Calculated properties

Calculations on monoclinic NaGdI₄ (sodium gadolinium iodide) (P2/c) with PBEsol ΔSCF, scaled to measurement yield an est. first 4f-to-5d transition energy of Ce(III) in absorption of 3.37 eV. With r2SCAN, we obtain for CuReO4 (P2/c) a bulk modulus K of 104 GPa. In the lab, CuReO4 (I41cd) shows a bulk modulus of 26 GPa (295 K, synchrotron X-ray diffraction in a diamond anvil cell with helium). With r2SCAN, we obtain for rhombohedral lanthanum orthoborate (R-3c) a mean specific surface energy of the Wulff polyhedron of 0.72 J/m², an area fraction of the dominant facet family in the Wulff shape of 81 %, a flatness of the equilibrium crystal habit of 1.29, an elongation of the equilibrium crystal shape of 1, a Wulff crystal sphericity of 0.85 and a formation energy E_f of 5 nm NPs of -3.187 eV/atom. With RPBE, we obtain for the (211) face of tetragonal ScCu₄P₂ (scandium copper phosphide) (P4₂/mnm) a RPBE ΔE_ads(*H) of -0.37 eV, an energy of adsorption of CH₃ (GGA-RPBE) of 0.74 eV and a RPBE adsorption energy of H relative to that of CH₃ of -1.11 eV.